Calculated properties

When orthorhombic chromium nickel arsenide (CrNiAs) (Pmm2) is calculated with PBE, the DOS near E_F (about ±0.4 eV) is 0.880 states/eV per atom, the spin polarisation near the Fermi level is 5.15 % and the maximum atom-resolved spin moment is 2.373 Bohr magnetons. In the lab, CrNiAs (P-62m) shows an ordered moment of 1.25 μB (powder, for Cr, neutron diffraction).

We ran LDA on hexagonal Sr-Tl compound SrTl2 (P63/mmc) and found that its DOS near E_F (about ±0.4 eV) is 0.298 states/eV per atom.

We ran r²SCAN on tetragonal Ru-Zn-Sn compound Ru2ZnSn (P4/mmm) and found that its DOS near E_F (about ±0.4 eV) is 0.954 states/eV per atom.

When hexagonal MoSiC2 (P63mc) is calculated with PW91, the DOS near E_F (about ±0.4 eV) is 0.466 states/eV per atom.

When HfTiSi2 (Pmc21) (3 + 3 superlattice) is calculated with r²SCAN, the DOS near E_F (about ±0.4 eV) is 0.323 states/eV per atom.

We ran PBE+D3(BJ) on trigonal ordered Zr0.5Ti0.5Se2 (P-3m1) (superlattice with a 2 + 2 repeat) and found that its DOS near E_F (about ±0.4 eV) is 0.270 states/eV per atom.

We ran PBE on tetragonal Cu-Au-Ag-In compound CuAuAgIn (P4/mmm) (superlattice with a 1 + 1 repeat) and found that its DOS near E_F (about ±0.4 eV) is 0.277 states/eV per atom.

We ran PW91 on cubic niobium antimonide (Nb3Sb) (Pm-3n) and found that its DOS near E_F (about ±0.4 eV) is 0.612 states/eV per atom.

When Fe2PdPtNi4 (Pmm2) (1 + 1 superlattice) is calculated with PBEsol, the DOS near E_F (about ±0.4 eV) is 0.938 states/eV per atom, the spin polarisation near the Fermi level is -56.70 % and the maximum atom-resolved spin moment is 2.990 Bohr magnetons.

We ran LDA on monoclinic Fe-Ru-Co-Ni compound FeRuCo2Ni2 (Pm) (superlattice with a 1 + 1 repeat) and found that its DOS near E_F (about ±0.4 eV) is 1.476 states/eV per atom, its spin polarisation near the Fermi level is -21.28 % and its maximum atom-resolved spin moment is 2.269 Bohr magnetons.

We ran PBE on orthorhombic Mn-Co compound MnCo3 (Pmm2) (remark: doubtful) and found that its DOS near E_F (about ±0.4 eV) is 1.441 states/eV per atom, its spin polarisation near the Fermi level is -8.26 % and its maximum atom-resolved spin moment is 1.402 Bohr magnetons. Measurements on Co0.75Mn0.25 (alloy, Fm-3m) find an ordered moment of 0.6 μB (for Co, average moment).

When PdAuCu2Sn4 (P2/m) (1 + 1 superlattice) is calculated with PBEsol, the DOS near E_F (about ±0.4 eV) is 0.361 states/eV per atom.

We ran PBEsol on hcp Ti (remark: doubtful: the average over energy may be far from the value at the Fermi level itself, and can even change the other way) and found that its DOS near E_F (about ±0.4 eV) is 1.205 states/eV per atom.

When monoclinic AlVSe2S2 (Pm) (superlattice with a 1 + 1 repeat) is calculated with PBE+D3(BJ), the DOS near E_F (about ±0.4 eV) is 0.459 states/eV per atom, the spin polarisation near the Fermi level is 20.55 % and the maximum atom-resolved spin moment is 0.319 Bohr magnetons.

When trigonal SbAlNAs (P3m1) is calculated with MS2 (remark: doubtful), the DOS near E_F (about ±0.4 eV) is 0.132 states/eV per atom.

We ran PBE on trigonal ordered Sn0.25Si0.25Ge0.5 (P3m1) and found that its DOS near E_F (about ±0.4 eV) is 0.082 states/eV per atom.